Calculated properties

[PBE] orthorhombic MgZn₂HgSe₄ (Pmm2), S_Se defect (next to 2 Hg and 2 Zn), sublattice concentration 1/16: theoretical largest energy gap near the Fermi level = 0.772 eV, theoretical gap between the highest occupied and lowest unoccupied levels = 0.772 eV
[SCAN] B1 PbSe: theoretical largest energy gap near the Fermi level = 0.669 eV, theoretical gap between the highest occupied and lowest unoccupied levels = 0.669 eV; vs measured: band gap = 0.27 eV (halite)
[B3LYP] orthorhombic LiH₂OBr (Cmcm): theoretical largest energy gap near the Fermi level = 6.259 eV, theoretical gap between the highest occupied and lowest unoccupied levels = 6.259 eV
[PBE] Bi₃SbS₆, V_Bi[0] defect (site 3 of 3) in a sheet, 30-site supercell: theoretical largest energy gap near the Fermi level = 0.583 eV
[mBJ] YNbO4 (P2/c), W substituting for Nb, 1 in 4: theoretical largest energy gap near the Fermi level = 3.061 eV, theoretical gap between the highest occupied and lowest unoccupied levels = 0.943 eV; vs measured: undoped YNbO4 (C2/c): optical gap = 4.4 eV (luminescence excitation spectrum)
[revPBE] rock-salt KCl (Fm-3m): theoretical largest energy gap near the Fermi level = 5.318 eV, theoretical gap between the highest occupied and lowest unoccupied levels = 5.318 eV; vs measured: band gap = 8.5 eV (NaCl structure, approximate value)
[HSE06] trigonal InAl₃N₄ (P3m1), V_N[0] defect (site 2 of 4), 32-site supercell (remark: doubtful): theoretical largest energy gap near the Fermi level = 1.773 eV, net spin magnetic moment per cell = 0.500 μ_B, largest atomic spin magnetic moment = 0.036 μ_B
[PBE+D3(BJ)] rhombohedral GaS (R-3m), As_S defect, doped at 1 in 32, biaxially strained by +2.4% in the (0001) plane: theoretical largest energy gap near the Fermi level = 0.683 eV, theoretical gap between the highest occupied and lowest unoccupied levels = 0.000 eV; vs measured: GaS (3-layer polytype, R-3m): band gap = 2.55 eV (film, room-temperature photoluminescence)
[PBEsol] monoclinic Mg₄Se₃Te (Cm), Se_Mg[0] defect (site 2 of 4), 32-site supercell: theoretical largest energy gap near the Fermi level = 1.186 eV, theoretical gap between the highest occupied and lowest unoccupied levels = 1.186 eV
[HSE06@PBE] tetragonal In₂Ga₂Al₃P₇ (I-4m2), Al_Ga[0] defect, 28-site supercell: theoretical largest energy gap near the Fermi level = 2.225 eV, theoretical gap between the highest occupied and lowest unoccupied levels = 2.225 eV
[r2SCAN] tetragonal Zr₃GeO₈ (I-42m), In_Zr defect (8-fold site), sublattice concentration 1/6: theoretical largest energy gap near the Fermi level = 4.397 eV, theoretical gap between the highest occupied and lowest unoccupied levels = 0.000 eV
[HSE06@PBE] famatinite-type Ga₃AlAs₄: theoretical largest energy gap near the Fermi level = 1.496 eV, theoretical gap between the highest occupied and lowest unoccupied levels = 1.496 eV; vs measured: Ga0.75Al0.25As (alloy, F-43m): band gap = 1.81 eV (film, 300 K, direct, reflectivity)
[PBE+D3(BJ)] γ-GaSe, biaxially strained by +2% in the (0001) plane: theoretical largest energy gap near the Fermi level = 0.292 eV, theoretical gap between the highest occupied and lowest unoccupied levels = 0.292 eV; vs measured: unstrained GaSe (R3m): band gap = 2.0 eV
[r²SCAN+rVV10] orthorhombic Sr₂Pb₂O₃S (Fmm2): theoretical largest energy gap near the Fermi level = 0.864 eV, theoretical gap between the highest occupied and lowest unoccupied levels = 0.864 eV
[HSE06@PBE] HAlO2 (Cmc21), under +0.8% of biaxial strain in the (010) plane: theoretical largest energy gap near the Fermi level = 7.181 eV, theoretical gap between the highest occupied and lowest unoccupied levels = 7.181 eV
[r²SCANh] rhombohedral Sc₂InAlO₆ (R3), Oᵢ[0] defect, 40-site supercell: theoretical largest energy gap near the Fermi level = 5.357 eV, theoretical gap between the highest occupied and lowest unoccupied levels = 5.357 eV
[PBEsol] ScAl3O6 (Cm), neutral O vacancy (next to 3 Al), 30-atom cell: theoretical largest energy gap near the Fermi level = 2.784 eV, theoretical gap between the highest occupied and lowest unoccupied levels = 2.784 eV
[PBE+D3] orthorhombic InGa₃N₄ (Amm2), Hᵢ[0] defect, biaxially strained by -0.5% in the (010) plane ({110} in cubic notation), cell of 32 atoms: theoretical largest energy gap near the Fermi level = 0.924 eV, theoretical gap between the highest occupied and lowest unoccupied levels = 0.000 eV; vs measured: In0.25Ga0.75N (alloy, wurtzite, P63mc): band gap = 2.71 eV (film, spectroscopic ellipsometry)
[mBJ] stishovite (SiO₂), V_O[0] defect, 24-site supercell: theoretical largest energy gap near the Fermi level = 4.960 eV, theoretical gap between the highest occupied and lowest unoccupied levels = 4.960 eV; vs measured: undoped SiO2 (P42/mnm): optical gap = 8.75 eV (single crystal, 290 K, optical absorption threshold)
[PBE] alpha-cristobalite-like CO2 (P41212): theoretical largest energy gap near the Fermi level = 6.755 eV, theoretical gap between the highest occupied and lowest unoccupied levels = 6.755 eV
[HSE06@PBE] tetragonal CdZnC₄N₄S₄ (I-4), V_N[0] defect, 28-site supercell (remark: doubtful): theoretical largest energy gap near the Fermi level = 1.906 eV
[HSE06@PBE] Zn3SeTe2 (I-4m2): theoretical largest energy gap near the Fermi level = 1.975 eV, theoretical gap between the highest occupied and lowest unoccupied levels = 1.975 eV
[PBE+D3(BJ)] trigonal HfSSe (P3m1), Ta_Hf defect, sublattice concentration 1/9: theoretical largest energy gap near the Fermi level = 0.235 eV, theoretical gap between the highest occupied and lowest unoccupied levels = 0.000 eV
[PBEsol] MgI₂, nanosheet: theoretical largest energy gap near the Fermi level = 3.922 eV, theoretical gap between the highest occupied and lowest unoccupied levels = 3.922 eV